DFT results

- orthorhombic CsRbTeS2 (Pmn2_1): HSE06 calculated bandgap energy 1.79 eV
- cubic KBa2BrO6 (Fm-3m): r2SCAN calculated bandgap energy 2.27 eV
- orthorhombic TaSe2 (Pnma): PBE calculated bandgap energy 0.00 eV [lab value: TaSe2 (P63/mmc): band gap 0 eV (a metal, no gap)]
- orthorhombic SrLuAuTe3 (Cmcm): HSE06 calculated bandgap energy 1.28 eV
- orthorhombic PtGeS (Pca2_1): r2SCAN+rVV10 calculated bandgap energy 1.08 eV
- Bi2ScGaO6 (Cm): HSE06 calculated bandgap energy 3.22 eV
- orthorhombic CaHfS3 (Pnma): HSE06 calculated bandgap energy 2.32 eV
- NaInSe2 (P63/mmc): HSE06 calculated bandgap energy 1.76 eV